DFT results

Calculations on CoAl7 [P2/m] with EAM (force field) yield a volume of 16.1 Å³/atom.
With r²SCAN, we obtain for a free-standing 2D crystal of CrOCl (in-plane strain: +1.6%, biaxial) a largest spin moment on one atom of 2.751 μB.
With r²SCAN, we obtain for SrPbTi2O6 [P4/mmm] (remark: doubtful) a mean electron effective mass of 0.67 m_e.
Calculations on Al₆As₅Sb [P3m1] (+1% (0001) biaxial strain) with GLLB-SC yield a mean electron effective mass of 0.35 m_e.
Calculations on SiWO₅ [Pm] (+0.5% (001) biaxial strain) with GGA-PBE (remark: doubtful) yield a mean electron effective mass of 2.58 m_e.
Calculations on B1 AlAs with GFN1-xTB (tight binding) yield a longitudinal speed of sound in a polycrystal of 5.179 km/s, a transverse speed of sound in a polycrystal of 2.615 km/s and an elastic Debye temperature of 342.4 K. Experimentally, AlAs (F-43m) has a longitudinal speed of sound of 5.7 km/s (approximate, derived from GaAs/AlAs superlattice line frequencies with elastic model, along growth axis, Raman folded acoustic phonons). Experimentally, AlAs (cubic, F-43m) has a Debye temperature of 417 K (300 K).
With GW (G₀W₀@PBE), we obtain for antifluorite K2Se [Fm-3m] (-1.5% biaxial strain in the (001) plane) a theoretical smallest direct gap of 4.013 eV.
Calculations on YTaS4 [C2/c] with DFT-LDA yield a volume of 20.2 Å³/atom.
Calculations on a free-standing 2D crystal of SnGeTe₂ with PBE0@PBE yield a theoretical band gap of 1.69 eV.
With TASK, we obtain for LuBi₂O₄Cl [P4/mmm] (-1% (001) biaxial strain) a theoretical smallest direct gap of 3.022 eV.
With WC, we obtain for MgZnTe₂ [P-4m2] a theoretical smallest direct gap of 1.515 eV.
With DFT-LDA, we obtain for Zr2TiGeO8 [Cm] (remark: doubtful) a hole mass (harmonic mean over directions) of 3.039 m_e.
Calculations on ScInN2 [R-3m] (-2.4% biaxial strain in the (0001) plane) with PET-OMat-S (machine-learned potential) yield a lowest optical phonon at the zone centre (negative if imaginary) of 137.1 cm⁻¹.
With PBE+U, we obtain for BaCoNiF₆ [Cc] a lattice constant a of 5.426 Å, a lattice constant b of 9.376 Å, a lattice constant c of 11.16 Å and a β of the conventional cell of 90.00 °.
With CHGNet 0.3.0 (machine-learned potential), we obtain for TiO2(B) [C2/m] (+3.6% uniaxial strain along [001]) a volume of 12.4 Å³/atom. Experiment gives unstrained TiO2 (P42/mnm) a volume of 10.41 Å³/atom (diffraction).
With MEAM (force field), we obtain for 4H-SiC [P63mc] (started as P63mc) an elastic constant C44 of 107.0 GPa, a Poisson's ratio (Hill average) of 0.248, a Vickers hardness (empirical estimate) of 21.01 GPa, a longitudinal speed of sound in a polycrystal of 11.36 km/s, a transverse speed of sound in a polycrystal of 6.577 km/s and an elastic Debye temperature of 997.2 K. As measured, it has a C44 of 169 GPa (hexagonal (4H, 6H), single crystal, one value given for both 4H and 6H), a Poisson's ratio of 0.14 (4H), a Knoop hardness of 23.98 GPa (4-layer polytype, ceramic, 300 g load, mixed 4H/6H, powder with 1.69 wt% O), a longitudinal speed of sound of 13.5 km/s (4H) and a Debye temperature of 1300 K (4H, 300 K). As measured, SiC (phase not stated) has a transverse speed of sound of 7.57 km/s (typical polycrystalline ceramic, density 3.16 g/cm3).
Calculations on Pt2CuAl6 [P-3m1] (at 2 GPa) with MACE-MPA-0 (machine-learned potential) yield a volume of 16.7 Å³/atom.
With GGA-PBEsol, we obtain for Na₂CoPbO₄ [C2/m] (remark: doubtful) a density of states within about 0.2 eV of the Fermi level of 0.481 states/eV per atom and a spin polarisation near the Fermi level of -94.00 %.
Calculations on In₂GaAs₃ [P3m1] with HSE yield a theoretical band gap of 0.39 eV.
Calculations on ZrMoSi2 [Pmm2] with SevenNet-l3i5 (machine-learned potential) (remark: doubtful: it relaxed to a cell whose proportions differ from the given one's by over 8%) yield a formation energy of -0.47 eV/atom.
With DFT-LDA, we obtain for corundum V₂O₃ (+1.5% biaxial strain in (0001), no Poisson relaxation) (remark: doubtful) a density of states within about 0.2 eV of the Fermi level of 0.433 states/eV per atom and a spin polarisation near the Fermi level of 19.42 %.
With GGA-PBEsol, we obtain for ScTaPt₂Ga₂ [Pmc2₁] a formation energy of -0.75 eV/atom.
Calculations on CuSbC₂O₆ [R-3] (under an applied pressure of 4.5 GPa) with GGA-PBEsol yield a change in volume of -4.498 %.
With PET-OMat-S (machine-learned potential), we obtain for HgZnSTe [R3m] a lowest optical phonon at the zone centre (negative if imaginary) of 20.91 cm⁻¹.